D022 niobium trialuminide, 15 GPa by PET-MAD-S 1.6 (machine-learned potential) → average volume per atom 14.3 Å³/atom
BaAuSF [P4/nmm] by PBEsol → direction-averaged hole mass mh (harmonic mean) 0.621 m₀
wurtzite ZnO [P63mc], -0.8% biaxial strain in the (0001) plane by PBE → strain-induced change in total energy 1.125 meV/atom, average in-plane stress (tensile positive) -1.719 GPa
rock salt lithium bromide by PBEsol → polycrystalline Poisson's ratio ν (Hill average) 0.230, polycrystalline longitudinal elastic wave velocity vl 3.869 km/s, transverse sound velocity vt of the polycrystalline aggregate 2.293 km/s, θD^el 279.5 K [observed: Poisson's ratio = 0.267 (single crystal, 300 K), longitudinal speed of sound = 3.62 km/s (298 K), transverse speed of sound = 2.083 km/s (rock salt, 295 K, Hill average of single-crystal elastic constants, ultrasonic pulse), Debye temperature = 249 K (NaCl structure, 298 K, from elastic constants)]
Heusler ZrNi2In [Fm-3m] by PBEsol → crystal density 8.878 g/cm^3, ⟨dNN⟩ 2.698 Å, a 6.231 Å, mean distance between the indium site and the 8 closest atoms 2.698 Å [observed: a = 6.288 Å]
normal spinel magnesium aluminium oxide, biaxial ε∥ = -4.5%, (001) plane by LDA → electron effective mass m* 0.39 m₀
CuZnSTe [R3m] by r²SCAN → crystal density 5.411 g/cm^3, ⟨dNN⟩ 2.353 Å, a 3.878 Å, mean distance between the copper site and the 4 closest atoms 2.395 Å
TaW₂Cu [F-43m] by PBEsol → average volume per atom 15.3 Å³/atom
shandite-type Ni3Sn2S2 [R-3m], -1.2% uniaxial strain along [0001] by LDA+SOC → electronic density of states near the Fermi level (within about 0.2 eV) 0.484 states/eV per atom
InAl₃P₄ [P-43m] by PBEsol (remark: without LO-TO splitting) → highest Γ-point phonon frequency 423 cm-1
CoAl₅ [P2/m] by EAM (force field) → bulk modulus B 92 GPa
ThCr2Si2-type BaRh₂As₂ by SCAN → electronic density of states near the Fermi level (within about 0.2 eV) 0.617 states/eV per atom